First-principles data

| compound | space group | case | theory | cell volume per atom [A^3/atom] | expt. |
|---|---|---|---|---|---|
| Zn₄SSeTe₂ | C2/m, monoclinic | - | PET-OMat-S (machine-learned potential) | 21 | - |
| In₂Ga₂Sn₃ | P-1, triclinic | - | DFT-PBEsol | 25 | - |
| Hf₂Mo₂TiO₁₀ | R3m, rhombohedral | - | DFT (r2SCAN) | 10 | - |
| WAgCoCu | F-43m, cubic | - | MACE-MPA-0 (machine-learned potential) | 14 | - |
| UOsGa5 | P4/mmm | - | DFT-PBEsol | 18 | - |
| Sc5AsTe4 | Immm | - | DFT (r2SCAN) | 25 | - |
| brownmillerite-type Sr₂In₂O₅ | - | - | DFT (r2SCAN) | 16 | volume 15.46 Å³/atom (diffraction) |
| Fe₂CuAl₂Ga | I4/mmm, tetragonal | - | DFT-PBEsol | 12 | - |
| Ba₂BiBr | R-3m, rhombohedral | - | hybrid DFT (HSE06) | 44 | - |
| Hf₄MnFe₃ | P4/mmm, tetragonal | at 2 GPa | DFT (r2SCAN) | 15 | - |
| Pd₃Tl₂SeS | R3m, rhombohedral | - | MACE-MPA-0 (machine-learned potential) | 22 | - |
| YSc4Ir5 | P4/mmm | +0.8% biaxial strain in the (001) plane | PET-OMat-S (machine-learned potential) | 18 | - |
| TaNbS₄ | Pm, monoclinic | - | r²SCAN+D3(BJ) | 19 | - |
| SnSi₃O₈ | Immm, orthorhombic | -2.25% uniaxial strain along [100] | LAK | 9 | - |
| Ti₇Bi | I4/mmm, tetragonal | -1.5% biaxial strain in the (110) plane | DFT-PBEsol | 17 | - |
| Fe₅Co₄Si₃ | Imm2, orthorhombic | - | SevenNet-0 (machine-learned potential) | 11 | - |